Calculations on Bi2Si3O9 in P6_3/m, hexagonal (under uniaxial strain of +2.4% in the [1-100] direction) with M11 yield a calculated smallest direct gap of 10.72 eV.

With HSE06, we obtain for W3Pd2 in I4/mmm a volume of 15.2 Å³ per atom.

With r2SCAN, we obtain for MgCu3S2TeSe in Pm, monoclinic a density of 4.784 g/cm³, a mean distance to the nearest neighbour of 2.315 Å, a lattice constant a of 6.474 Å, a lattice constant b of 3.789 Å, a lattice constant c of 6.872 Å and a β of the conventional cell of 91.16 °.

Calculations on UCo2Ni2Sn in Imm2, orthorhombic ((100) plane strained biaxially by +3.6%, remaining dimensions unchanged) with PBEsol (remark: doubtful) yield a magnetic moment of 0.06 μB per atom.

Calculations on Ag5Zn3 in P4/mmm with PET-MAD-S 1.6 (machine-learned potential) yield a shear modulus (Hill average) of 27.18 GPa, a Young's modulus (Hill average) of 73.64 GPa, an elastic constant C11 of 124.2 GPa, an elastic constant C12 of 58.63 GPa, an elastic constant C13 of 75.80 GPa and an elastic constant C33 of 94.08 GPa.

Calculations on La2Ir3CuTl4 in P-4m2 with HSE06 yield a calculated band gap of 0.00 eV.

With PET-OMAD-S (machine-learned potential), we obtain for Ba4SnGe3O12 in P1 a volume of 17.2 Å³ per atom.

Measurements on CdGeP2 (I-42d) find a volume of 22.15 Å³/atom (diffraction). Calculations on cadmium germanium phosphide chalcopyrite with CHGNet 0.3.0 (machine-learned potential) yield a volume of 23.3 Å³ per atom.